1. wurtzite indium arsenide (P6_3mc): HSE06 hybrid DFT calculated direct band gap 0.399 eV [measured: InAs (wurtzite, P63mc): band gap 0.44 eV (nanostructure, 300 K, polarized photocurrent spectroscopy)]
2. Nb2TaCN2 (P3m1), +1.5% biaxial strain in the (0001) plane: MACE-MPA-0 (machine-learned potential) E(ε) − E(0) 10.22 meV per atom, average in-plane stress (tensile positive) 9.482 GPa
3. chromium nickel antimonide Cr3NiSb4 (P-3m1): DFT (PBEsol) volume 18.7 A^3/atom
4. rhenium ditelluride (Pa-3): DFT-LDA (remark: doubtful: it includes the strain energy of another functional's geometry) energy relative to the 2H phase 16.01 meV per atom
5. Y2S2Te (I4_1md): DFT (PBE) volume 39.3 A^3/atom
6. lithium cobalt rhodium oxide Li2CoRhO4 (C2/m), -1.5% biaxial strain in the (100) plane: HSE03 calculated bandgap energy 2.87 eV
7. Ti2Zr2CN3 (R-3m), -0.75% biaxial strain in the (0001) plane: WC near-Fermi-level density of states (DOS, window half-width ≈ 0.2 eV) 0.333 states/eV per atom
8. ordered Mg0.5Zn0.5O (R3m): DFT (PBE) electron effective mass m* 0.23 m0
9. ordered Cd0.5Zn0.5S0.5Se0.5 (P3m1), +1% biaxial strain in the (0001) plane: DFT (PBE) (remark: without LO-TO splitting) highest Γ-point phonon frequency 277 cm^-1
10. SrAl2ZrO6 (P4/mmm): DFT (PBE) enthalpy of formation -2.87 eV per atom
11. Ti2V2Si3Pd (Pm), +2% uniaxial strain along [001], other dimensions held: DFT (PBE) near-Fermi-level density of states (DOS, window half-width ≈ 0.2 eV) 0.769 states/eV per atom, E(ε) − E(0) 3.568 meV per atom, longitudinal stress in uniaxial tension (+) or compression (−) 3.830 GPa
12. Ni2CuSb (Fm-3m): r2SCAN meta-GGA (remark: doubtful: it includes the strain energy of another functional's geometry) enthalpy of formation -0.07 eV per atom
13. ordered Ga0.5Al1.5O3 (Pm): rSCAN electron effective mass m* 0.35 m0
14. scandium gallium aluminum antimonide Sc2GaAl2Sb5 (Cm), Cm order with 50% unlike pairs: DFT (PBEsol) mass density 4.382 g/cc, average nearest-neighbour interatomic distance 2.694 angstrom, lattice parameter a 7.579 angstrom, cell length b 23.00 angstrom, lattice constant c 7.580 angstrom, conventional unit cell angle β 109.4 °
15. L10 FeNi (P4/mmm), at 3 GPa: DFT (PBEsol) volume 10.6 A^3/atom [measured: FeNi (P4/mmm) at ambient pressure: volume 11.49 Å³/atom (diffraction)]
16. rocksalt titanium carbide: DFT (PBEsol) near-Fermi-level density of states (DOS, window half-width ≈ 0.2 eV) 0.151 states/eV per atom, ⟨vF⟩ 5.560 10⁵ m/s, directionally averaged bare plasma frequency 3.600 eV, orientationally averaged ρλ figure of merit 23.42 10⁻¹⁶ Ω m²
17. 4H-silicon carbide, +3% uniaxial strain along [0001]: PBE+D3(BJ) one-third of the trace of the high-frequency dielectric tensor 7.211, orientationally averaged refractive index in the long-wavelength limit 2.685, linear birefringence (e-ray index minus o-ray index) 0.107 [measured: SiC (4-layer polytype, P63mc): size of the birefringence 0.0543 (doped, at 584 nm, interference fringes in a prism); unstrained SiC (4-layer polytype, P63mc): electronic permittivity 6.56 (in the basal plane, long-wavelength limit of Cauchy fit to measured indices); unstrained SiC (4H, P63mc): refractive index 2.7]
18. ordered Mg0.25Cd0.25Zn0.5S (P3m1), +1.5% uniaxial strain along [0001]: MACE-MPA-0 (machine-learned potential) volume 22.6 A^3/atom
19. Sr2RuBiO6 (Fm-3m): PET-OMat-S (machine-learned potential) (remark: not the ground state) volume 15.0 A^3/atom
20. B2 HgMn: r2SCAN meta-GGA (remark: not the ground state) magnetization M 2.10 μB per atom
21. In2SbF (P-6m2): r2SCAN+rVV10 near-Fermi-level density of states (DOS, window half-width ≈ 0.2 eV) 0.416 states/eV per atom
22. IrLiCs2C6N6 (Fm-3m), +1.2% biaxial strain in the (001) plane: DFT (PBEsol) lowest zone-centre optic mode frequency (negative when imaginary) -50.25 cm^-1, one-third of the trace of the high-frequency dielectric tensor 2.700, orientationally averaged refractive index in the long-wavelength limit 1.643, linear birefringence (e-ray index minus o-ray index) -0.001
23. Sn2AsBr (Amm2), at 2 GPa: DFT-LDA (remark: doubtful) near-Fermi-level density of states (DOS, window half-width ≈ 0.2 eV) 0.209 states/eV per atom
24. Li4TiCO6 (C2): MS2 (remark: doubtful: it includes the strain energy of another functional's geometry) enthalpy of formation -2.25 eV per atom